Formula & Space group & Theory & Calculated band gap E_g [eV] & expt. \\
\hline
ordered Hg0.5Cd0.5P2 & C222_1, orthorhombic & r2SCAN+rVV10 & 0.65 & - \\
Ba6CoSc2Ta3O18 & R-3m, rhombohedral & QSGW & 5.07 & - \\
LaLu(BO3)2 & P2_1/m, monoclinic & DD-r2SCANH with spin-orbit coupling & 7.41 & - \\
Na5(BrO3)4F·2H2O & I4, tetragonal & r2SCAN+rVV10 & 4.99 & - \\
TiW3Si8 & P4/mmm, tetragonal & hybrid DFT (HSE06) & 0.00 & - \\
Cs2Cd2InAlTe6 & C2/c & DFT (r2SCAN) & 1.87 & - \\
YbMg5Pd & Cmcm, orthorhombic & DFT (r2SCAN) & 0.00 & - \\
NaVO3 & R3c & DFT (r2SCAN) & 2.43 & NaVO3 (C2/c): band gap = 3.1 eV (powder, 295 K, diffuse reflectance) \\